DFT results

monoclinic Pb₂HgS₂I₂ (C2/m) / rev-vdW-DF2 / atomic volume 32.4 A^3/atom
trigonal mercury lead sulfide (HgPbS) (P3m1), in the unit cell of HgGeS / rev-vdW-DF2 / reflectance (589 nm) 41.20 % / 589 nm refractive index 4.029 / imaginary part of the refractive index at 589 nm 1.456 / 193 nm refractive index 1.494 / imaginary part of the refractive index at 193 nm 2.132
orthorhombic intermetallic La₂Ag₃Al (Fmmm) / r²SCAN+rVV10 / formation enthalpy -0.31 eV/atom
orthorhombic barium silicide / sX-LDA / theoretical lowest direct band-gap energy E_dir 1.131 eV; vs measured: BaSi2 (Pnma): smallest direct gap 1.39 eV (film, 500 nm, 295 K, direct absorption edge from photocurrent spectrum)